First-principles data

When the (110) surface of GaP (F-43m) is measured, the electron affinity is 3.45 eV (single crystal, (110) face, cleaved surface, approximate preliminary value, photoemission).
Task: estimate the WC result for a (110) slab of zinc-blende GaP (5.8 Å thick film).
Answer: electron affinity χ 4.95 eV

In experiments on CdF2 (fluorite, Fm-3m), the electron affinity is 4 eV (single crystal, photoemission yield).
Q: What does LDA give for a (110) slab of fluorite CdF2 (21.0 Å thick film)?
A: The electron affinity χ is 5.22 eV.

Q: What does r2SCAN give for a (11-20) slab of CdZnSe2 [R3m] (6.2 Å thick film)?
A: The electron affinity χ is 3.82 eV.

Task: estimate the PBE result for an atomically thin sheet of WSSe [P-3m1] (1 monolayer) (remark: doubtful).
Answer: electron affinity χ 3.95 eV

In experiments on BN (cubic, F-43m), the electron affinity is -0.3 eV.
Task: estimate the r2SCAN result for an atomically thin sheet of BN [Fmm2] (4 layers thick).
Answer: electron affinity χ 1.71 eV

Q: What does HSE06+D3(BJ) give for a (010) slab of In2GaAs2Sb [Imm2] (19.3 Å thick film)?
A: The electron affinity χ is 3.95 eV.

Q: What does revPBE give for a (100) slab of SrCu2O3 [Cmmm] (8.0 Å thick film)?
A: The electron affinity χ is 4.01 eV.

Task: estimate the r2SCAN result for a (11-20) slab of Li2TaSbO6 [R-3] (7.8 Å thick film).
Answer: electron affinity χ 4.70 eV

Q: What does PBE give for the (110) surface of Li2ClBr [P4/mmm] (10.7 Å film)?
A: The electron affinity χ is 1.57 eV.

Task: estimate the PBE result for the (110) surface of C [Fd-3m] (10.1 Å film, hydrogen-capped).
Answer: electron affinity χ 1.01 eV

Task: estimate the PBE result for an atomically thin sheet of B4PN3.
Answer: electron affinity χ 2.42 eV

Q: What does PW91 give for a (100) slab of Sr2Ca2SiGe [Pmn2_1] (7.4 Å thick film)?
A: The electron affinity χ is 2.96 eV.

Q: What does HSE06@PBE give for a (11-20) slab of CuPt-ordered GaAlAs2 (4.0 Å thick film)?
A: The electron affinity χ is 3.43 eV.

In experiments on GeS (Pnma), the electron affinity is 4.11 eV (photoemission ionisation energy minus band gap).
Task: estimate the LAK result for a (11-20) slab of GeS [R3m] (22.6 Å thick film).
Answer: electron affinity χ 3.81 eV

Q: What does PBEsol give for a (11-20) slab of SiGe [P-3m1] (film thickness: 9.9 Å, termination: H)?
A: The electron affinity χ is 3.51 eV.

Q: What does revPBE give for an atomically thin sheet of Hf2TiS6?
A: The electron affinity χ is 5.33 eV.